DFT results

Ga4N3Sb [P3m1], at 2 GPa; r2SCAN+rVV10; V/N: 15 Å3/atom
Be-Cu-Zn compound Be4CuZn [F-43m]; PW91; V/N: 9 Å3/atom
RuCo3Si8 (ruthenium cobalt silicide) [R-3m], at 8 GPa; GFN1-xTB (tight binding); V/N: 14 Å3/atom
10H-ZnS; DFT (PBEsol); V/N: 19 Å3/atom [observed: volume 19.76 Å³/atom (10-layer polytype, diffraction)]
ZnIn2SnO6 [P-6m2], at 10 GPa; DFT-LDA; V/N: 12 Å3/atom
ordered SnS0.5Te0.5 [Cm]; DFT (PBE); V/N: 29 Å3/atom
Ti3VSi4 (titanium vanadium silicide) [Pmmm]; r2SCAN meta-GGA; V/N: 14 Å3/atom
hcp Zn, at 5 GPa; DFT (PBE); V/N: 14 Å3/atom [observed: Zn (P63/mmc) at ambient pressure: volume 15.21 Å³/atom (diffraction)]